Calculated properties

4H-ZnS, starting from the P63mc structure
functional: DFT (PBEsol)
calculated E_g: 2.43 eV
measured: band gap 3.85 eV (4H)

CuAu-I GaAlAs2
functional: PET-OMAD-S+D3(BJ) (machine-learned potential)
average volume per atom: 22.1 Å^3/atom

rock-salt AgBr
functional: revPBE+D3(BJ)
calculated E_g: 0.79 eV
measured: band gap 2.69 eV

In2PAs (Pmn21), +1% uniaxial strain along [100]
functional: SevenNet-0+D3(BJ) (machine-learned potential)
average volume per atom: 26.9 Å^3/atom

intermetallic TaV2 (Fd-3m, cubic), at the lattice parameters of ZrV2
functional: optB88-vdW
density of states at the Fermi level: 2.077 states/eV per atom

rock-salt PbTe (Fm-3m)
functional: rSCAN
remark: doubtful: it includes the strain energy of another functional's geometry
formation energy per atom: -0.48 eV per atom
measured: formation enthalpy -70.91 kJ/mol (altaite, 298 K)

copper tin oxide CuSn3O4 (P4mm, tetragonal), +3% (001) biaxial strain
functional: r2SCAN+rVV10
perpendicular strain ε_⊥ along the (001) normal: -3.083 %

Ca2NCl (P-3m1, trigonal)
functional: HSE06@PBE
calculated E_g: 3.46 eV

zirconium sulfide ZrS2 (P-3m1, trigonal)
functional: GW (G0W0@PBE)
calculated minimum vertical band gap: 2.438 eV

Mg2STe (P3m1, trigonal), -2% (11-20) biaxial strain
functional: DFT (PBEsol)
average volume per atom: 27.0 Å^3/atom

SnGeSi2O8 (Pmmm, orthorhombic), under +1.5% shear between [100] and [001]
functional: DFT (PBEsol)
calculated E_g: 1.76 eV

strontium indium arsenide SrIn2As2 (P63/mmc, hexagonal), -2.4% uniaxial strain parallel to [11-20]
functional: DFT (r2SCAN)
min. optical phonon freq. at Γ (imag. as negative): 32.87 1/cm

hcp Al (P63/mmc, hexagonal), -0.5% (0001) biaxial strain
functional: rVV10
min. optical phonon freq. at Γ (imag. as negative): 136.9 1/cm

Ag2CuSn (Pmm2), -0.5% uniaxial strain along [001]
functional: PET-OMat-S (machine-learned potential)
average volume per atom: 17.9 Å^3/atom

intermetallic Pr2Mn3Sn5 (Ibam, orthorhombic)
functional: DFT (PBE)
average volume per atom: 23.0 Å^3/atom

Pb2SnSi3Ge6 (P31m, trigonal), -2.4% (0001) biaxial strain
functional: DFT (r2SCAN)
half-trace of the in-plane stress tensor (compression negative): -3.769 GPa

CuAu-ordered InGaSb2 (P-4m2), -0.5% biaxial strain in the (001) plane
functional: CHGNet 0.3.0 (machine-learned potential)
average volume per atom: 33.2 Å^3/atom

cadmium zinc sulfide CdZnS2 (Cm, monoclinic), +0.5% uniaxial strain parallel to [001]
functional: DFT-LDA
m_e*: 0.15 m0

intermetallic PtNiSn2 (P-3m1, trigonal)
functional: r2SCAN+rVV10
mean density of states in a window of roughly ±0.2 eV centred on E_F: 0.427 states/eV per atom
average Fermi velocity: 8.493 10⁵ m/s

copper cobalt tin sulfide Cu2CoSnS4 (Fmm2, orthorhombic)
functional: DFT (PBEsol)
average volume per atom: 18.7 Å^3/atom
measured: Cu2CoSnS4 (I-42m): volume 19.63 Å³/atom (diffraction)

gamma-CuI (F-43m, cubic)
functional: PET-OMat-S (machine-learned potential)
remark: doubtful: it includes the strain energy of another functional's geometry
relative energy E_rel (reference: P-3m1 structure): 4.23 meV atom⁻¹

NiCO3 (R-3c, rhombohedral), +2% uniaxial strain parallel to [11-20]
functional: DFT (PBEsol)
remark: doubtful
reciprocal of the direction-averaged inverse hole effective mass: 2.938 m0

scandium gallium indium nitride ScGa2In3N6 (C2/m, monoclinic), +3% uniaxial strain parallel to [001]
functional: DFT (r2SCAN)
average volume per atom: 11.6 Å^3/atom

platinum cobalt silicide PtCo2Si6 (Immm, orthorhombic)
functional: DFT (PBE)
formation energy per atom: -0.46 eV per atom